* Ge6SSeTe4 (space group P3m1), -2% (0001) biaxial strain: HSE06 calculated smallest direct gap 0.940 eV
* TiSiC2 (space group R3m): r2SCAN+D3(BJ) CBM effective mass 0.82 m0
* hexagonal-diamond Ge, -1.2% (11-20) biaxial strain: AM05 (remark: without LO-TO splitting) highest optical phonon frequency at Γ 292 1/cm [observed: unstrained Ge (4-layer polytype, P63/mmc): highest zone-centre phonon 299 cm⁻¹ (powder, Raman)]
* MgHfSiO5 (space group Cc): PBEsol min. optical phonon freq. at Γ (imag. as negative) 86.07 1/cm, ε∞ (isotropic average) 3.425, long-wavelength refractive index n∞ averaged over polarisation directions 1.851